Formula	Space group	Case	Method	Remark	Result	experimental value
FeSi2 (iron disilicide)	Fm-3m	biaxially strained by +1.5% in the (111) plane	DFT-r2SCAN	-	a-axis lattice constant 5.367 Å; ρ 4.816 g/cm³; average nearest-neighbor distance 2.317 Å; shortest bond length from Fe to its first coordination sphere 2.317 Å; maximum distance from Fe to its first-shell neighbors 2.327 Å; strain perpendicular to the (111) plane -1.734 %	unstrained FeSi2 (Cmce): density 4.75 g/cm³ (pycnometry); unstrained FeSi2 (γ, cubic CaF2 type, Fm-3m): a = 5.43 Å (metastable phase)
MgCu2SiS4	I-42m	-	N12	-	static dielectric constant 8.2	-
Ag2SmGe2	I4/mmm	biaxially strained by +2% in the (001) plane	DFT-PBEsol	-	a-axis lattice constant 4.369 Å; lattice parameter c 10.61 Å; ρ 8.383 g/cm³; average nearest-neighbor distance 2.678 Å; shortest bond length from Ag to its first coordination sphere 2.619 Å; maximum distance from Ag to its first-shell neighbors 2.619 Å	unstrained Ag2SmGe2 (I4/mmm): a = 4.231, c = 11.055 Å (single crystal, 295 K, single-crystal X-ray diffraction)
POCl3	Pmn21	-	B3LYP	-	theoretical electronic band gap 6.70 eV	-
Al2WTi2	C2/m	+2.4% equibiaxial strain in (001), other strain components zero	HSEsol	-	theoretical electronic band gap 0.00 eV	-
AlAgGeO4	I-4	biaxially strained by +1.2% in the (001) plane	DFT-PBEsol	-	average electron effective mass 0.55 m_0	-
AgTeO3	P21/m	-	SevenNet-0 (machine-learned potential)	-	mean atomic volume 14.4 Å3/atom	-
Ni12Co3Mn	P4/mmm	-	PBEsol+DMFT	-	largest lasting magnetic moment of any d shell in the paramagnetic regime 3.420 μB; maximum instantaneous local moment of a d shell 3.608 μB	-
AlCo2Ge	Fm-3m	-	BEEF-vdW	-	density of states N(E) averaged over approximately EF ± 0.2 eV 0.352 states/eV per atom; average Fermi velocity 5.446 10⁵ m/s; spin polarization near EF 47.31 %; G_VRH 78.88 GPa; Young's modulus E in the Hill approximation 204.7 GPa; c11 249.7 GPa	-
C12H4F4Br2O2	P-1	-	optPBE-vdW	-	enthalpy of formation -0.45 eV atom⁻¹	-
Au5Mo	P-62m	-	DFT-PBEsol	-	magnetic moment 0.14 μB per atom	-
IrMn2O4	Imma	Imma ordered phase, 62% dissimilar pairs	DFT-r2SCAN	not the ground state	enthalpy of formation -1.26 eV atom⁻¹	-
BiAg6Au2	Immm	P = 6 GPa	AM05	doubtful: the k-mesh, or the interpolation on it, may be too coarse	density of states N(E) averaged over approximately EF ± 0.2 eV 0.243 states/eV per atom	-
LuHBrI	P-3m1	-	rev-vdW-DF2	-	theoretical direct band gap 3.281 eV	-
CrMoV2N4	P-6m2	-	MACE-MPA-0 (machine-learned potential)	-	c44 104.9 GPa; Hill-averaged Poisson ratio 0.316; longitudinal wave speed cL in a polycrystal 7.910 km s⁻¹; polycrystalline shear wave velocity 4.102 km s⁻¹; Debye temperature (elastic) 655.6 K	-
Pd3RuGe2Si2	P4mm	biaxially strained by +1.5% in the (001) plane	BLYP	-	magnetic moment 0.07 μB per atom	-
CrTlF6	R-3	biaxially strained by +1.5% in the (0001) plane	DFT-HSE06	-	theoretical electronic band gap 3.27 eV	-
MgBr2 (magnesium dibromide)	I-42d	-	DFT-PBEsol	-	mean atomic volume 33.3 Å3/atom	-
CuAg5Sn2	Pm	-	PET-OMat-S (machine-learned potential)	-	enthalpy of formation 0.01 eV atom⁻¹	-
RhKF6	R-3	biaxially strained by +2% in the (10-10) plane	PBEsol+SOC	-	magnetic moment 0.25 μB per atom	-
K2CuAuF6	I4/mmm	-	rSCAN	doubtful: it includes the strain energy of another functional's geometry	enthalpy of formation -2.04 eV atom⁻¹	-
Mo3NbTa2	R-3m	-	DFT-r2SCAN	-	mean atomic volume 17.3 Å3/atom	-
IrLaSbO6	P312	-	MS-B86bl	-	R(589 nm) 17.05 %; real refractive index (589 nm) 2.397; optical constant k at λ = 589 nm 0.141; real refractive index (193 nm) 2.484; optical constant k at λ = 193 nm 1.394	-
Zn4Hg3CdS8	P3m1	-	DFT-PBEsol	-	average electron effective mass 0.07 m_0	-